DFT results

When unstrained PtSi (Pnma) is measured, the volume is 14.79 Å³/atom (diffraction). When orthorhombic PtSi (space group Pnma) (uniaxial [001] strain of +0.8%) is calculated with GGA-PBE, the volume per atom is 15.4 Å^3/atom.

We ran PET-OMAD-S (machine-learned potential) on Ta2WC3 (space group C2/m) ((001) plane strained biaxially by +1%) and found that its volume per atom is 10.8 Å^3/atom.

As measured, unstrained WN (P-6m2) has a volume of 10.23 Å³/atom (diffraction). We ran PET-OMAD-S (machine-learned potential) on WN (space group P63mc) (+4.5% biaxial strain in the (0001) plane) and found that its volume per atom is 12.1 Å^3/atom.

We ran GGA-PBE on TiNbO4 (space group I-4m2) and found that its volume per atom is 12.6 Å^3/atom.

We ran MACE-MPA-0 (machine-learned potential) on HfNbO4 (space group Pc) and found that its volume per atom is 11.0 Å^3/atom.

When PdN6H12O4 (space group C2/m) is calculated with rev-vdW-DF2, the volume per atom is 8.7 Å^3/atom.

When HfZrGe2O8 (space group Cm) is calculated with r2SCAN meta-GGA, the volume per atom is 12.6 Å^3/atom.

We ran MACE-MPA-0 (machine-learned potential) on TiV2W3N6 (space group Imm2) (uniaxial [001] strain of -1.5%) and found that its volume per atom is 9.4 Å^3/atom.

We ran SevenNet-0 (machine-learned potential) on Sn2GePb (space group P3m1) and found that its volume per atom is 35.2 Å^3/atom.

When HfSn3O8 (space group P-4m2) is calculated with SevenNet-0 (machine-learned potential), the volume per atom is 11.8 Å^3/atom.

We ran MACE-MPA-0 (machine-learned potential) on InGa2As3 (space group C222_1) and found that its volume per atom is 25.7 Å^3/atom.

When ordered Cd0.25Zn0.75Te (space group P-43m) is calculated with PBE+D3, the volume per atom is 30.0 Å^3/atom.

We ran GGA-PBEsol on L12 AlPt3 and found that its volume per atom is 14.6 Å^3/atom.

We ran rev-vdW-DF2 on ordered SnS0.75Se1.25 (space group P3m1) and found that its volume per atom is 24.6 Å^3/atom.

When InGaAsSb (space group Pmm2) is calculated with WC, the volume per atom is 28.3 Å^3/atom.

When ZrTaSi2 (space group Pmmm) is calculated with MACE-MPA-0 (machine-learned potential), the volume per atom is 16.8 Å^3/atom.

We ran Stillinger-Weber (force field) on CdZn3S2Se2 (space group P3m1) and found that its volume per atom is 22.4 Å^3/atom.

We ran MACE-MPA-0 (machine-learned potential) on CrTaN2 (space group P4/mmm) and found that its volume per atom is 9.8 Å^3/atom.

We ran PBE+D4 on Mg3ZnO4 (space group R-3m) and found that its volume per atom is 9.5 Å^3/atom.

When Cd5ZnS3Se3 (space group P3m1) is calculated with PET-OMat-S (machine-learned potential), the volume per atom is 27.0 Å^3/atom.

We ran GGA-PBEsol on ordered Si2.5Ge0.5Sb4 (space group Pm) and found that its volume per atom is 31.5 Å^3/atom.

We ran GGA-PBE on Ta3VS10 (space group P-4) (remark: doubtful: it relaxed to a cell whose proportions differ from the given one's by over 8%) and found that its volume per atom is 24.4 Å^3/atom.

We ran r2SCAN meta-GGA on InAl5N6 (space group P3m1) and found that its volume per atom is 11.2 Å^3/atom.

When Ni2GeSi (space group P21/m) (+1% biaxial strain in the (001) plane) is calculated with MACE-MPA-0 (machine-learned potential), the volume per atom is 13.0 Å^3/atom.